{"formula": "tetragonal Y-Cd-Pd-Ag compound Y4CdPdAg2", "sg": "P4/mmm", "case": "superlattice period 1 + 1", "xc": "DFT-PBEsol", "formation enthalpy [eV/atom]": -0.47}
{"formula": "tetragonal ordered Ta0.5Nb0.5Co3", "sg": "P4/mmm", "case": "superlattice period 2 + 2", "xc": "PET-OMat-S (machine-learned potential)", "mean atomic volume [A^3/atom]": 12.1}
{"formula": "tetragonal lithium copper aluminum selenide LiCuAl2Se4", "sg": "I-4", "xc": "DFT-HSE06", "unit-cell parameter a [Å]": 5.717, "lattice constant c [Å]": 10.95, "mass density [g/cm³]": 4.088, "average nearest-neighbour interatomic distance [Å]": 2.417, "mean Se–neighbor distance (4 nearest neighbors) [Å]": 2.442}
{"formula": "trigonal Sc-Cu-Al compound Sc2CuAl3", "sg": "P3m1", "xc": "MACE-MPA-0 (machine-learned potential)", "formation enthalpy [eV/atom]": -0.43}
{"formula": "Nb2Co3Ru", "sg": "R-3m", "xc": "RPA@r2SCAN", "remark": "doubtful: it includes the strain energy of another functional's geometry", "formation enthalpy [eV/atom]": -0.10}
{"formula": "GeSeS", "sg": "P-4m2", "case": "2 + 2 superlattice", "xc": "evGW0@r2SCAN", "strong-absorption onset (α = 10 μm⁻¹) [eV]": 3.987, "reflectance at 589 nm [%]": 20.71, "589 nm refractive index": 2.664, "Im(ñ) at 589 nm": 0.118, "193 nm refractive index": 2.967, "Im(ñ) at 193 nm": 2.004}
{"formula": "tetragonal Fe2GePdPtSi", "sg": "P4mm", "case": "superlattice period 2 + 2", "xc": "rSCAN", "net spin moment [μB per atom]": 0.65}
{"formula": "hexagonal Cu-Ni compound CuNi", "sg": "P-6m2", "case": "superlattice period 1 + 1", "xc": "DFT-HSE06", "theoretical band gap [eV]": 0.00}
{"formula": "β-C2CuRb", "xc": "DFT-PBEsol", "remark": "doubtful: two programs disagree under PBEsol", "reflectance at 589 nm [%]": 22.10, "589 nm refractive index": 2.631, "Im(ñ) at 589 nm": 0.571}
{"formula": "tetragonal magnesium copper tin selenide MgCu2SnSe4", "sg": "P-42m", "xc": "MACE-MPA-0 (machine-learned potential)", "c44 [GPa]": 24.36, "highest Γ-point phonon frequency of the simulation cell [1/cm]": 277.9, "polycrystalline Poisson's ratio ν (Hill average)": 0.341, "longitudinal sound velocity vl (polycrystalline) [km/s]": 3.915, "polycrystalline transverse sound velocity [km/s]": 1.925, "ΘD (elastic) [K]": 221.1}
{"formula": "rhombohedral potassium gadolinium sulfide KGdS2", "sg": "R-3m", "xc": "TPSSh", "theoretical band gap [eV]": 2.73, "measured": "KGdS2 (R-3m): band gap 3.76 eV (doped, band edge in photoluminescence excitation)"}
{"formula": "orthorhombic indium selenide InSe", "sg": "Pnnm", "xc": "DFT-PBEsol", "remark": "doubtful: it relaxed to a cell whose proportions differ from the given one's by over 8%", "hole effective mass (harmonic mean over directions) [m₀]": 0.229, "median of the energy distribution of optical transitions [eV]": 2.945, "measured": "InSe (γ, R3m): hole mass 0.73 m_e (in the basal plane, photoluminescence)"}
{"formula": "monoclinic Ag2Al3CuMoW", "sg": "Pm", "case": "superlattice period 2 + 2", "xc": "OFR2", "remark": "doubtful: it includes the strain energy of another functional's geometry", "formation enthalpy [eV/atom]": 0.18}
{"formula": "tetragonal Ti-Ag compound Ti4Ag", "sg": "I4/mmm", "xc": "DFT-HSE06", "formation enthalpy [eV/atom]": 0.03}
{"formula": "LaRu2AsSi", "sg": "I4mm", "xc": "DFT-PBEsol", "mean atomic volume [A^3/atom]": 17.7}
{"formula": "AgAuCu4", "sg": "C2/m", "case": "2 + 2 superlattice", "xc": "DFT-PBEsol", "electronic DOS in a window of about ±0.4 eV centered on the Fermi energy [states/eV per atom]": 0.287}
{"formula": "orthorhombic hafnium vanadium nickel germanide HfVNi2Ge2", "sg": "Pmm2", "case": "superlattice period 1 + 1", "xc": "DFT-r2SCAN", "mass density [g/cm³]": 9.488, "average nearest-neighbour interatomic distance [Å]": 2.442, "unit-cell parameter a [Å]": 3.061, "cell parameter along the b axis [Å]": 4.034, "lattice constant c [Å]": 6.975, "mean V–neighbor distance (14 nearest neighbors) [Å]": 2.807}
{"formula": "Cr3Si-type PtV3", "xc": "DFT-r2SCAN", "mean atomic volume [A^3/atom]": 13.7, "measured": "volume 13.89 Å³/atom (diffraction)"}
{"formula": "ZnHfO3", "sg": "R3c", "xc": "DFT-PBEsol", "remark": "doubtful: two programs disagree under PBEsol", "mean atomic volume [A^3/atom]": 11.5}
{"formula": "Sc2Se3", "case": "sheet, two layers, turned 180°, Se over a deeper Se", "xc": "r2SCAN+D3(BJ)", "remark": "doubtful: two programs disagree under rev-vdW-DF2", "interlayer binding energy Eb of the two sheets [J m-2]": 0.306}
{"formula": "In4PN2Sb", "sg": "I-4", "xc": "DFT-r2SCAN", "mean atomic volume [A^3/atom]": 21.8}
{"formula": "trigonal Cu4LaLi2P4Y", "sg": "P-3m1", "case": "superlattice period 2 + 2", "xc": "DFT-r2SCAN", "mass density [g/cm³]": 5.515, "average nearest-neighbour interatomic distance [Å]": 2.485, "unit-cell parameter a [Å]": 4.003, "lattice constant c [Å]": 26.90, "mean Y–neighbor distance (14 nearest neighbors) [Å]": 3.068, "mean La–neighbor distance (14 nearest neighbors) [Å]": 3.196}
{"formula": "orthorhombic Ca-Pd-Ir-In compound Ca2PdIrIn", "sg": "Pmmm", "case": "superlattice period 1 + 1", "xc": "PET-OMAD-S (machine-learned potential)", "G_VRH [GPa]": 31.85, "VRH Young's modulus [GPa]": 83.85, "polycrystalline Poisson's ratio ν (Hill average)": 0.316, "longitudinal sound velocity vl (polycrystalline) [km/s]": 3.984, "polycrystalline transverse sound velocity [km/s]": 2.065, "ΘD (elastic) [K]": 245.8}
{"formula": "TiNbC", "sg": "P-3m1", "case": "4 + 4 superlattice", "xc": "r2SCAN+SOC", "theoretical band gap [eV]": 0.00}
{"formula": "LiAuP2", "sg": "Cc", "xc": "N12", "hole effective mass (harmonic mean over directions) [m₀]": 0.345}
{"formula": "orthorhombic calcium iridium oxide CaIrO3", "sg": "Cmcm", "xc": "HSEsol", "remark": "doubtful", "spin polarization ratio near the Fermi energy [%]": -93.80}
{"formula": "orthorhombic Co2GeSiZr", "sg": "Cmmm", "case": "superlattice period 1 + 1", "xc": "AM05", "electronic DOS in a window of about ±0.4 eV centered on the Fermi energy [states/eV per atom]": 0.673}
{"formula": "orthorhombic barium iridium sulfide BaIrS2", "sg": "Cmcm", "xc": "DFT-PBEsol", "mean atomic volume [A^3/atom]": 23.8}
{"formula": "orthorhombic Mo-Cr compound MoCr5", "sg": "Cmmm", "xc": "BEEF-vdW", "remark": "doubtful: it includes the strain energy of another functional's geometry", "formation enthalpy [eV/atom]": 0.08}
{"formula": "hexagonal magnesium gold boride MgAuB4", "sg": "P6/mmm", "case": "superlattice period 1 + 1", "xc": "PET-OMat-S (machine-learned potential)", "remark": "doubtful: the cell is unstable against strain in DFT", "c11 [GPa]": 364.5, "c12 [GPa]": 146.3, "c13 [GPa]": 74.35, "c33 [GPa]": 217.5, "c44 [GPa]": -164.6}
{"formula": "AlGaSSe", "case": "atomically thin sheet, bilayer, 0° twist, Se atop S", "xc": "HISS", "theoretical smallest direct gap [eV]": 3.304}
{"formula": "orthorhombic barium zirconium titanium oxide Ba2ZrTiO6", "sg": "Cmcm", "case": "superlattice period 2 + 2", "xc": "DFT-HSE06", "mean Zr–neighbor distance (6 nearest neighbors) [Å]": 2.094}